First-principles data

When AgBr$_4$CoCu (I$\bar{4}$) (+1.5% uniaxial strain along [110]) is calculated with DFT-PBEsol, the net spin moment is 0.4 μB/atom. We ran r2SCAN+D3(BJ)-ATM on Cu$_3$Rh$_2$ (I4/mmm) (at 8 GPa) (remark: doubtful) and found that its net spin moment is 0.3 μB/atom. When hcp Ni (P63/mmc) (+1.5% shear strain between [1-100] and [11-20]) is calculated with DFT (r2SCAN), the net spin moment is 0.7 μB/atom. As measured, unstrained Ni (Fm-3m) has a saturation moment per atom of 0.616 μB. When S$_2$V (R3m) (-3.6% uniaxial strain along [1-100], other dimensions held) is calculated with PBEsol+SOC, the net spin moment is 0.2 μB/atom. When MnNi$_5$ (Cmmm) is calculated with DFT (LDA), the net spin moment is 0.9 μB/atom. When CrO$_2$Sb$_2$Se$_3$ (I4/mmm) is calculated with BEEF-vdW, the net spin moment is 0.3 μB/atom. We ran DFT-PBEsol on NaMnSb (P4/nmm) (remark: not the ground state) and found that its net spin moment is 1.4 μB/atom. When hexagonal FeGe (P6/mmm) (-2.4% uniaxial strain along [1-100]) is calculated with hybrid DFT (HSE06), the net spin moment is 1.3 μB/atom. Experiment gives unstrained FeGe (B20, P213) a saturation moment per atom of 0.5 μB (bulk, field-saturated helimagnet). When HfS$_3$Se$_3$V$_2$ (P3m1) (on the lattice of HfSn2S3Se3) is calculated with r2SCAN+D3(BJ), the net spin moment is 0.2 μB/atom. We ran DFT (r2SCAN) on Cr$_2$MgO$_5$ (Cmcm) (on the lattice of MgV2O5) and found that its net spin moment is 0.5 μB/atom. When Co$_2$In$_3$Ni (P4/mmm) is calculated with DFT-PBEsol, the net spin moment is 0.2 μB/atom. When CoAuCu (P3m1) is calculated with DFT (LDA), the net spin moment is 0.5 μB/atom. When CrRu (Pm$\bar{3}$m) is calculated with PBEsol+SOC, the net spin moment is 0.9 μB/atom. When Nb2Mn (I4/mcm) is calculated with r2SCAN+rVV10, the net spin moment is 0.5 μB/atom. We ran DFT (r2SCAN) on AlMn$_3$V$_2$ (P4/mmm) (remark: doubtful) and found that its net spin moment is 0.7 μB/atom. When Fe$_2$Ni$_3$ (I4/mmm) is calculated with PBEsol+SOC, the net spin moment is 1.4 μB/atom. In the lab, Fe0.4Ni0.6 (alloy, Fm-3m) shows a saturation moment per atom of 1.5 μB (magnetisation). We ran r2SCAN+rVV10 on IrMnNiTi (Pmmm) (remark: not the ground state) and found that its net spin moment is 1.0 μB/atom. When AlC$_2$Co$_4$Fe$_2$Ga (I4/mmm) is calculated with hybrid DFT (HSE06), the net spin moment is 1.2 μB/atom. We ran r2SCAN+rVV10 on MoF2Cl2 (P2/c) (at 4.5 GPa) and found that its net spin moment is 0.4 μB/atom. We ran DFT-PBEsol on AuFeNi (I4mm) and found that its net spin moment is 1.1 μB/atom. We ran r2SCAN+rVV10 on ZrTi2Co6Sn3 (Immm) and found that its net spin moment is 0.5 μB/atom. We ran PBEsol+SOC on GdOSbTa (P4/nmm) and found that its net spin moment is 1.7 μB/atom. We ran HSE12s on AlO$_6$RuSr$_2$ (Fm$\bar{3}$m) (+1.5% biaxial strain in the (001) plane) (remark: not the ground state) and found that its net spin moment is 0.3 μB/atom. We ran DFT (r2SCAN) on AuCuMnPt (Pmmm) (on the lattice of MnIrPtAu) and found that its net spin moment is 0.0 μB/atom. When L12 FePt3 (Pm-3m) (+3% uniaxial strain along [110]) is calculated with DFT-PBEsol (remark: not the ground state), the net spin moment is 1.1 μB/atom. Measurements on unstrained FePt3 (disordered fcc, Fm-3m) find a saturation moment per atom of 1 μB (disordered by cold working, low temperature). We ran DFT-PBEsol on GdTlS2 (R-3m) and found that its net spin moment is 1.8 μB/atom. When CrSiTe$_3$ (R$\bar{3}$) (+2.4% uniaxial strain along [1-100]) is calculated with HISS, the net spin moment is 0.6 μB/atom. In experiments on unstrained CrSiTe3 (R-3), the saturation moment per atom is 0.572 μB (single crystal, 2 K, SQUID magnetometry). We ran AM05 on Ba$_2$FeLaO$_6$ (Fm$\bar{3}$m) (on the lattice of Ba2ScFeO6) and found that its net spin moment is 0.3 μB/atom. When B$_2$FeO$_6$Tl (R$\bar{3}$) (on the lattice of InFeB2O6) is calculated with LDA+U, the net spin moment is 0.5 μB/atom. We ran DFT-PBEsol on Cr$_2$GaInO$_8$ (Imm2) (on the lattice of Mo2InGaO8) and found that its net spin moment is 0.2 μB/atom. When ZnCrF6 (R-3) is calculated with LDA+SOC, the net spin moment is 0.2 μB/atom. We ran hybrid DFT (HSE06) on AgMnInTe3 (P1) (+3% biaxial strain in the (100) plane, other dimensions held) and found that its net spin moment is 0.0 μB/atom.